| compound | space group | case | functional | remark | result | measured |
|---|---|---|---|---|---|---|
| Bi2FeAlO6 | R3, no. 146 | under uniaxial strain of +2.4% in the [1-100] direction, other dimensions fixed | HSE06 | not the ground state | largest atomic spin magnetic moment 4.195 Bohr magnetons | - |
| MnNiF4 | Cmmm, no. 65 | ε_biax = +2.25% in the (100) plane | PBEsol | - | largest atomic spin magnetic moment 4.427 Bohr magnetons; energy relative to the unstrained structure 8.186 meV atom⁻¹; average in-plane stress (σxx + σyy)/2 (tensile > 0) 5.313 GPa | - |
| Cu2MnBr6 | - | 2D sheet, +1.5% equibiaxial in-plane strain | PBE | - | largest atomic spin magnetic moment 3.380 Bohr magnetons; energy relative to the unstrained structure 0.894 meV atom⁻¹; average in-plane stress (tensile positive) 0.266 N/m | - |
| PbNi3Mn4O12 | R-3, no. 148 | - | r2SCAN | - | largest atomic spin magnetic moment 3.750 Bohr magnetons | - |
| InCrV2O8 | C2/m, no. 12 | -3% biaxial strain parallel to (001), zero out-of-plane strain | PBE | - | largest atomic spin magnetic moment 2.811 Bohr magnetons | - |
| Ag4VF7 | Cm | - | PBE+U | - | largest atomic spin magnetic moment 1.890 Bohr magnetons | - |
| Nb3VSe8 | P3m1, no. 156 | strained +3.38% in shear between [0001] and [1-100] | HSE06 | - | largest atomic spin magnetic moment 1.246 Bohr magnetons | - |
| PbSrFeBiO6 | F-43m, no. 216 | - | WC | not the ground state | largest atomic spin magnetic moment 2.414 Bohr magnetons | - |
| MnFe2Al | I4/mmm | - | PBEsol | - | largest atomic spin magnetic moment 2.074 Bohr magnetons | - |
| NiO8Cl2 | - | 2D sheet | PBE | - | largest atomic spin magnetic moment 1.625 Bohr magnetons | - |
| CoFe2O4 | Fd-3m, no. 227 | - | PBEsol | - | largest atomic spin magnetic moment 1.596 Bohr magnetons | - |
| Ni2MoO6 | P42/mnm, no. 136 | - | r2SCAN | - | largest atomic spin magnetic moment 1.040 Bohr magnetons | - |
| Ca3Fe2MnO8 | P21, no. 4 | - | PBE+U | - | largest atomic spin magnetic moment 4.240 Bohr magnetons | - |
| VOF | R-3, no. 148 | - | LDA | - | largest atomic spin magnetic moment 1.860 Bohr magnetons | - |
| FeNbO4 | Cmmm, no. 65 | - | SCAN | not the ground state | largest atomic spin magnetic moment 4.139 Bohr magnetons | - |
| GdCo4C | P6/mmm, no. 191 | - | PBE+U | - | largest atomic spin magnetic moment 7.000 Bohr magnetons | - |
| PbCo2ZrO6 | P4/mmm, no. 123 | - | PBE | doubtful | largest atomic spin magnetic moment 0.224 Bohr magnetons | - |
| Mg3CoF8 | Cmmm, no. 65 | +2% biaxial strain parallel to (100), zero out-of-plane strain | PBEsol | - | largest atomic spin magnetic moment 2.689 Bohr magnetons; average in-plane stress (σxx + σyy)/2 (tensile > 0) 4.975 GPa | - |
| MnCr2Se2O10 | C2/m, no. 12 | - | PBE+U | - | largest atomic spin magnetic moment 4.640 Bohr magnetons | - |
| Mn3Ni4AgO12 | R-3 | - | PBE+U | - | largest atomic spin magnetic moment 3.500 Bohr magnetons | - |
| Mn3SbBi | R-3m | - | PBE | - | largest atomic spin magnetic moment 3.100 Bohr magnetons | - |
| CoCu3Al5 | P2/m, no. 10 | at a pressure of 2 GPa | PBE | doubtful | largest atomic spin magnetic moment 0.537 Bohr magnetons | - |
| BaFe2P2I2 | Immm, no. 71 | uniaxial strain ∥ [100]: +1% | PBEsol | - | largest atomic spin magnetic moment 1.210 Bohr magnetons; energy relative to the unstrained structure 0.450 meV atom⁻¹; uniaxial stress (tension positive) 0.490 GPa | - |
| BiCrO3 | P4mm, no. 99 | - | TPSS | not the ground state | largest atomic spin magnetic moment 2.695 Bohr magnetons | BiCrO3 (C2/c): ordered moment 2.55 μB (for Cr, by neutron diffraction) |
| Rb3MnZn2F9 | P63/mmc, no. 194 | - | r2SCAN | - | largest atomic spin magnetic moment 4.620 Bohr magnetons | - |
| CuCrS2 | R-3m, no. 166 | uniaxial strain ∥ [0001]: -3% | PBE | - | largest atomic spin magnetic moment 2.981 Bohr magnetons | unstrained CuCrS2 (R3m): ordered moment 2.37 μB (for Cr, by neutron diffraction) |
| monoclinic NaMnO2 | - | - | PBEsol | not the ground state | largest atomic spin magnetic moment 3.593 Bohr magnetons | ordered moment 2.92 μB (for Mn, neutron powder diffraction) |
| Ca2Ti2MnO8 | C2/m, no. 12 | ε_biax = +1% in the (001) plane | r2SCAN | - | largest atomic spin magnetic moment 2.497 Bohr magnetons | - |
| La2FeAlO6 | P4/mmm, no. 123 | at a pressure of 5 GPa | PBEsol | doubtful | largest atomic spin magnetic moment 2.141 Bohr magnetons | - |
| MnGa4 | Im-3m, no. 229 | ε_biax = +1.2% in the (001) plane | PBEsol | - | largest atomic spin magnetic moment 1.072 Bohr magnetons; average in-plane stress (σxx + σyy)/2 (tensile > 0) 2.355 GPa | MnGa4 (Im-3m): ordered moment 0.8 μB (for Mn, at 1.5 K, by neutron powder diffraction, on a polycrystal) |
| B1 CrN | - | - | HSE06 | not the ground state | largest atomic spin magnetic moment 2.846 Bohr magnetons | ordered moment 2.4 μB (for Cr, in the orthorhombic phase below the Néel point, by neutron diffraction) |
| NiPS3 | C2/m, no. 12 | ε_biax = +1.5% in the (001) plane | rVV10 | - | largest atomic spin magnetic moment 1.193 Bohr magnetons; energy relative to the unstrained structure 4.402 meV atom⁻¹; average in-plane stress (σxx + σyy)/2 (tensile > 0) 2.425 GPa | unstrained NiPS3 (C2/m): ordered moment 1.05 μB (for Ni, by neutron diffraction) |